Calculated properties

[PET-OMat-S (machine-learned potential)] TaNb (space group Fd-3m): lowest zone-centre optic mode frequency (negative when imaginary) = 122.8 cm-1
[DFT-PBEsol] Ti4Cr (space group I4/m), +3% biaxial strain in the (001) plane, other dimensions held: lowest zone-centre optic mode frequency (negative when imaginary) = 71.56 cm-1
[vdW-DF-cx] Ca2PtO4 (space group Pbam, No. 55): lowest zone-centre optic mode frequency (negative when imaginary) = 96.29 cm-1
[HSE06+D3(BJ)] Al3VO4Cl4 (space group Fmm2, No. 42), at the lattice parameters of Sc3VO4Cl4: lowest zone-centre optic mode frequency (negative when imaginary) = 79.21 cm-1
[DFT-HSE06] WPt2Cu (space group P4/mmm, No. 123), +0.75% isotropic strain within the (100) plane: lowest zone-centre optic mode frequency (negative when imaginary) = 100.8 cm-1
[DFT-HSE06] W3Ta8Mo (space group Immm, No. 71): lowest zone-centre optic mode frequency (negative when imaginary) = 99.93 cm-1
[DFT-PBEsol] scheelite-type CaMoO4 (space group I41/a), +2% biaxial strain in the (001) plane, other dimensions held: lowest zone-centre optic mode frequency (negative when imaginary) = 110.7 cm-1, orientationally averaged electronic relative permittivity εr,∞ = 3.959, directionally averaged long-wavelength refractive index = 1.990, Δn (ne − no) = 0.007 [measured: unstrained CaMoO4 (powellite, I41/a): refractive index = 1.97 (at 589 nm, anisotropic crystal), size of the birefringence = 0.011 (at 589 nm)]
[DFT-PBEsol] Ba3CaTe4 (space group Cmmm, No. 65): lowest zone-centre optic mode frequency (negative when imaginary) = 41.53 cm-1, orientationally averaged electronic relative permittivity εr,∞ = 6.472, directionally averaged long-wavelength refractive index = 2.544
[EAM (force field)] Ta4NiAl (space group I422, No. 97): lowest zone-centre optic mode frequency (negative when imaginary) = 47.38 cm-1
[DFT-HSE06] Cs2RbMg3H9 (space group R-3m), -3% uniaxial strain along [11-20]: lowest zone-centre optic mode frequency (negative when imaginary) = 55.92 cm-1
[HSE12] Cu3In (space group I4/mmm, No. 139): lowest zone-centre optic mode frequency (negative when imaginary) = 106.7 cm-1
[PET-OMAD-S (machine-learned potential)] Pb2ZnSnSe4 (space group P2/m, No. 10): lowest zone-centre optic mode frequency (negative when imaginary) = -31.33 cm-1
[DFT-PBEsol] KZnSb (space group F-43m): lowest zone-centre optic mode frequency (negative when imaginary) = 126.8 cm-1
[DFT-PBEsol] Cu3Au-type VPt3, uniaxial ε_[111] = +2%, ε⊥ = 0: lowest zone-centre optic mode frequency (negative when imaginary) = 104.0 cm-1
[rVV10] In3AlS6 (space group Cm, No. 8), at a pressure of 2 GPa: lowest zone-centre optic mode frequency (negative when imaginary) = -40.97 cm-1
[PET-MAD-S 1.6+D3(BJ) (machine-learned potential)] In4AlAs4Sb (space group R3m, No. 160): lowest zone-centre optic mode frequency (negative when imaginary) = 29.85 cm-1
[PET-OMAD-S (machine-learned potential)] Ba2Sr2Ca4Si3Ge (space group I4mm, No. 107): lowest zone-centre optic mode frequency (negative when imaginary) = 41.92 cm-1
[MACE-MPA-0 (machine-learned potential)] Nb2Ta2GeSi (space group P4mm): lowest zone-centre optic mode frequency (negative when imaginary) = 87.40 cm-1
[DFT-r2SCAN] Nb4VCrC2N4 (space group Cm, No. 8), -3% isotropic strain within the (100) plane: lowest zone-centre optic mode frequency (negative when imaginary) = 186.5 cm-1
[DFT-r2SCAN] Hf4TaW3Si4 (space group I-42m, No. 121), (001)-plane biaxial strain: -2.25%, cell clamped out of plane: lowest zone-centre optic mode frequency (negative when imaginary) = -27.53 cm-1
[DFT-PBEsol] TiIrGe (space group P63/mmc): lowest zone-centre optic mode frequency (negative when imaginary) = 87.39 cm-1, ρab (phonon-limited, 300 K) = 35.64 μΩ·cm, phonon-limited electrical resistivity ρc at room temperature = 10.07 μΩ·cm, electron-phonon coupling parameter = 0.552, electronic MFP λe (T = 300 K) = 4.797 nm [measured: TiIrGe (Pnma): electron–phonon coupling constant = 0.48 (polycrystal, by McMillan's formula, McMillan formula from Tc and Debye temperature)]
[vdW-DF3-opt1] Zn2Si (space group Fm-3m): lowest zone-centre optic mode frequency (negative when imaginary) = 134.6 cm-1
[DFT (LDA)] Ga2Te2BrI (space group Cm, No. 8): lowest zone-centre optic mode frequency (negative when imaginary) = 29.72 cm-1
[DFT-r2SCAN] KYS2 (space group P63/mmc, No. 194): lowest zone-centre optic mode frequency (negative when imaginary) = 48.32 cm-1, isotropic average of the lattice thermal conductivity tensor at room temperature = 5.200 W m-1 K-1, κph(300 K) perpendicular to the c axis = 6.457 W m-1 K-1, lattice thermal conductivity κL along c at room temperature = 2.686 W m-1 K-1, κl,avg (300 K, no isotope scattering) = 5.240 W m-1 K-1